DFT results

When a 2D slab of MoSeTe is calculated with HSE06@PBE (remark: doubtful), the ionization potential is 4.87 eV.
We ran LDA (VWN) on La3RuSn [Pm-3m] and found that its calculated band gap is 0.00 eV.
When MnCoNi2 [C2/m] is calculated with DFT (LDA), the net magnetic moment is 0.17 μB per atom.
We ran DFT-r2SCAN on B2CoMn [Pmc21] (under 8 GPa) and found that its volume is 7.8 Å³ per atom.
We ran vdW-DF2 on Cr2GeMo [Ama2] ((010) plane strained biaxially by -3%) and found that its density of states within about 0.2 eV of the Fermi level is 0.682 states/eV per atom.
When O4PbSr2 [P21/c] is calculated with DFT-PBEsol, the formation energy is -2.05 eV per atom. When O4PbSr2 (Pbam) is measured, the formation enthalpy is -1565 kJ/mol (powder, 298.15 K, isoperibol solution calorimetry in 6M HCl).
When Ge4HfRu4Zr2 [Immm] is calculated with HISS, the volume is 16.1 Å³ per atom.
We ran optPBE-vdW on Fe2InY2 [Cmmm] ((010) plane strained biaxially by -1.6%) and found that its density of states within about 0.2 eV of the Fermi level is 0.999 states/eV per atom, its energy relative to the unstrained cell is 4.950 meV/atom and its mean in-plane stress, positive in tension is -2.279 GPa.
We ran SevenNet-0 (machine-learned potential) on Sr2Pd4ZnGe3 [P-4m2] (on the lattice of Sr2Pd4ZnSi3) and found that its shear modulus (Hill average) is 15.14 GPa, its Young's modulus (Hill average) is 43.39 GPa, its elastic constant C11 is 128.9 GPa, its elastic constant C12 is 81.41 GPa, its elastic constant C13 is 111.9 GPa and its elastic constant C33 is 143.1 GPa.
When AgGaTe2 [Amm2] (uniaxial strain ε = -1.6% along [010]) is calculated with DFT-r2SCAN, the longest distance from Ga to its first shell of neighbours is 2.885 Å and the mean transverse strain is 0.583 %.
When CV3 [Pmmn] is calculated with AM05, the calculated band gap is 0.00 eV.
We ran SevenNet-0 (machine-learned potential) on Li4NpO5 [I4/m] and found that its elastic constant C44 is 48.69 GPa, its Poisson's ratio (Hill average) is 0.264, its longitudinal speed of sound in a polycrystal is 5.044 km/s, its transverse speed of sound in a polycrystal is 2.857 km/s and its elastic Debye temperature is 437.0 K.
We ran DFT-r2SCAN on Ge4HfNi2Ti [P4mm] and found that its lattice constant a is 3.746 Å, its lattice constant c is 8.631 Å, its density is 8.696 g/cm³ and its mean distance to the nearest neighbour is 2.533 Å.
We ran rev-vdW-DF2 on Sn2S3Te [P3m1] (+1.5% uniaxial strain along [1-100]) and found that its lattice constant a is 3.805 Å, its lattice constant c is 12.25 Å, its density is 5.044 g/cm³, its mean distance to the nearest neighbour is 2.671 Å, its shortest distance from Te to its first shell of neighbours is 2.946 Å and its longest distance from Te to its first shell of neighbours is 2.952 Å.
We ran HSE06@PBE on CLi2N2 [I4/mmm] ((001) plane strained biaxially by +0.5%) and found that its calculated band gap is 4.82 eV.
When Co3Ni2PtW2 [Pmm2] is calculated with HSE12s, the volume is 11.9 Å³ per atom.
When Sr2Au10AlGa [P-4m2] is calculated with SevenNet-0 (machine-learned potential), the volume is 20.5 Å³ per atom.
We ran DFT-r2SCAN on Ta5W3 [P4/mmm] and found that its volume is 17.2 Å³ per atom.
We ran HSE06+D3(BJ) on Pd3Se7TaTe [Pm] (+2.4% strain along [001], no Poisson relaxation) and found that its density of states within about 0.4 eV of the Fermi level is 0.299 states/eV per atom, its energy relative to the unstrained cell is 3.972 meV/atom and its uniaxial stress, positive in tension is 2.552 GPa.
We ran PET-MAD-S 1.6 (machine-learned potential) on AuZn5 [Amm2] and found that its bulk modulus is 89 GPa.
When Au4InSbSn2 [I4/mmm] is calculated with DFT-r2SCAN, the formation energy is -0.10 eV per atom.
We ran r2SCAN-L on Mg2Zn3Se4Te [Imm2] (remark: doubtful: it includes the strain energy of another functional's geometry) and found that its formation energy is -0.95 eV per atom.
When Y3Ru2Zn4 [C2/m] is calculated with DFT (LDA) (remark: doubtful: it includes the strain energy of another functional's geometry), the formation energy is -0.30 eV per atom.
We ran BEEF-vdW on Co9B2Ge4 [I-42m] (+4.5% uniaxial strain along [001]) and found that its calculated band gap is 0.00 eV.
When Cl6SnTl2 [Fm-3m] ((001) plane strained biaxially by +1.5%) is calculated with DFT-PBEsol, the volume is 27.0 Å³ per atom. As measured, unstrained Cl6SnTl2 (Fm-3m) has a volume of 27.53 Å³/atom (diffraction).
We ran PBEsol+SOC on AsCrOSi [Pmmn] (FM configuration) and found that its largest spin moment on one atom is 3.412 μB and its largest orbital moment on one atom, in size is 0.018 μB.
When Bi2HfO6Sr [R3] is calculated with SCAN, the formation energy is -2.40 eV per atom.
When Pb4SSeSn4Te6 [P-1] is calculated with PET-MAD-S 1.6 (machine-learned potential), the lowest optical phonon at the zone centre (negative if imaginary) is -81.07 cm⁻¹.
When Ge2NiSr [Cmcm] ((010) plane strained biaxially by -1.2%) is calculated with PET-OMat-S (machine-learned potential), the volume is 19.9 Å³ per atom.
We ran DFT-PBEsol on AgO6OsTa [P312] and found that its formation energy is -1.49 eV per atom.
We ran DFT-PBEsol on zircon-type LuO4V [I41/amd] ((001) plane strained biaxially by +3%) and found that its hole mass (harmonic mean over directions) is 4.463 m_e, its energy relative to the unstrained cell is 16.39 meV/atom and its mean in-plane stress, positive in tension is 6.760 GPa.
We ran rVV10 on C12H10Cl2HgN2O4 [P-1] (remark: doubtful: the result may have an error that comes from the set-up or the analysis) and found that its mean electron effective mass is 5.46 electron masses.